Compound	Space group	System	Functional	Remark	Result	experiment
tetragonal HfTaNbC3	#99	-	PET-OMat-S (machine-learned potential)	-	bulk modulus 274 GPa	-
orthorhombic CaIn2O4 (calcium indium oxide)	#63	-	PET-OMAD-S (machine-learned potential)	-	lowest optical phonon at the zone centre (negative if imaginary) 48.61 cm⁻¹; mean lattice thermal conductivity at 300 K 5.035 W/(m K); mean lattice thermal conductivity at 300 K with a single isotope of each element 5.047 W/(m K)	-
tetragonal Gd3HfO	#115	-	HSE12s	-	calculated band gap 0.00 eV	-
tetragonal BaAl2Zn2	#139	-	hybrid DFT (HSE06)	-	elastic constant C33 75.63 GPa; elastic constant C44 46.37 GPa; Poisson's ratio (Hill average) 0.227; longitudinal speed of sound in a polycrystal 4.449 km/s; transverse speed of sound in a polycrystal 2.643 km/s; elastic Debye temperature 308.0 K	-
Sr2InO3F	P4/nmm	-	hybrid DFT (HSE06)	-	volume 15.8 Å³/atom	-
monoclinic Sc2AlGaN4	#12	+1.2% (001) biaxial strain	BLYP	-	calculated smallest direct gap 1.688 eV	-
SiTeS	I212121	-	DFT (LDA)	-	volume 26.2 Å³/atom	-
tetragonal InSb (indium(III) antimonide)	#136	-	hybrid DFT (HSE06)	-	calculated band gap 0.42 eV	InSb (ZnS type, F-43m): band gap 0.17 eV (298 K)
rhombohedral Nb2Ni3Co	#166	-	hybrid DFT (HSE06)	-	formation energy 0.08 eV/atom	-
Li2TaBiO6	R3	-	DFT (r2SCAN)	-	volume 11.0 Å³/atom	-
rhombohedral Pb2ScNbO6 (PSN)	#148	-	DFT (PBEsol)	-	formation energy -2.36 eV/atom	-
cubic antiperovskite Ca3GeO	Pm-3m	+1.5% uniaxial strain along [001], other dimensions held	SCAN0	-	calculated band gap 1.30 eV	unstrained Ca3GeO (Imma): band gap 0.8 eV (powder, diffuse reflectance)
L21 ScCu2In	-	-1% (001) biaxial strain	MS-PBEl	-	volume 16.1 Å³/atom	unstrained ScCu2In (Fm-3m): volume 16.09 Å³/atom (diffraction)
trigonal TaWS2Se2	#156	+2% (0001) biaxial strain	rVV10	-	lowest optical phonon at the zone centre (negative if imaginary) 18.74 cm⁻¹	-
orthorhombic NaLi2Se8S	#44	-	DFT (PBEsol)	-	density of states within about 0.4 eV of the Fermi level 0.258 states/eV per atom; highest zone-centre vibration of the computed cell 360.5 cm⁻¹	-
rhombohedral PbReF6	#148	-	DFT (PBEsol)	-	net magnetic moment 0.38 μB/atom	-
monoclinic NaAgIn2S2Te2	#5	-	MACE-MPA-0+D3(BJ) (machine-learned potential)	-	shear modulus (Hill average) 9.55 GPa; Young's modulus (Hill average) 25.70 GPa; Poisson's ratio (Hill average) 0.345; longitudinal speed of sound in a polycrystal 2.870 km/s; transverse speed of sound in a polycrystal 1.396 km/s; elastic Debye temperature 152.4 K	-
rhombohedral AgCu	#166	lattice fixed to that of PtCu	AM05	-	density of states within about 0.2 eV of the Fermi level 0.273 states/eV per atom; mean Fermi velocity 12.40 10⁵ m/s; Drude plasma energy (mean over directions) 9.180 eV; Drude plasma energy (in the basal plane) 9.239 eV; Drude plasma energy (along c) 9.061 eV; resistivity times mean free path, ρλ (mean over directions) 7.352 10⁻¹⁶ Ω m²	-
trigonal NaLiMgSe2	#156	-	DFT (r2SCAN)	-	mean lattice thermal conductivity at 300 K 2.750 W/(m K); lattice thermal conductivity across the c axis at 300 K 3.424 W/(m K); lattice thermal conductivity along the c axis at 300 K 1.401 W/(m K); mean lattice thermal conductivity at 300 K with a single isotope of each element 2.792 W/(m K)	-
Ti4As4Te3Se	C2	-	DFT (LDA)	doubtful: it includes the strain energy of another functional's geometry	formation energy -0.80 eV/atom	-
tetragonal Y2TiRh3	#123	-	hybrid DFT (HSE06)	doubtful: it includes the strain energy of another functional's geometry	formation energy -0.95 eV/atom	-
rhombohedral LaNiCu2	#160	-	hybrid DFT (HSE06)	-	formation energy -0.18 eV/atom	-
rhombohedral BaPbTe2	#160	-	SCAN	-	volume 39.1 Å³/atom	-
orthorhombic ordered W0.5Mo1.5Ta	#35	-	EAM (force field)	-	shear modulus (Hill average) 104.4 GPa; Young's modulus (Hill average) 274.3 GPa; Poisson's ratio (Hill average) 0.313; longitudinal speed of sound in a polycrystal 5.224 km/s; transverse speed of sound in a polycrystal 2.723 km/s; elastic Debye temperature 357.2 K	-